DFT results

trigonal Al2 In1 N4 Sc1 (space group P3m1), (11-20)-oriented surface, 8.3 Å film by PBE (remark: doubtful: it includes the strain energy of another functional's geometry) => surface energy 1.46 J/m2
trigonal B1 Ga5 P6 (space group P3m1), substitutional C on the P site (CP) (site 3 of 6), 1 in 18 by r2SCAN => substitution energy 2.21 eV
tetragonal O4 Ti1 V1 (space group P-42_1m), (100)-oriented surface, 9.1 Å film by r²SCAN+D3(BJ)-ATM => magnetic moment 0.17 μB/atom
Mg1 O2 Zn1, (11-20) surface slab, about 8 Å thick ({110} on the underlying cubic axes), with Cu for the outermost Zn by PBE+D3(BJ) => largest spin moment on one atom 0.666 μB
monoclinic As2 Nb1 P2 Ta1 (space group Cm) by PBEsol => formation energy -0.66 eV/atom
B2 AlFe, (110)-oriented surface, 10.1 Å film by PBE => calculated band gap 0.00 eV [measured: bulk AlFe (Pm-3m): band gap 0 eV (metallic, no gap)]
rhombohedral Al1 In1 O6 Sc2 (space group R3), substitutional Pb on the Al site (PbAl), 1 in 4 by r2SCAN => substitution energy 6.96 eV
monoclinic Mo1 S4 W1 (space group Cm), nanosheet, 1 layer by PBE+D3(BJ) => mean distance to the nearest neighbour 2.405 Å, height between the outermost atoms 3.143 Å, lattice constant a 3.156 Å, lattice constant b 5.467 Å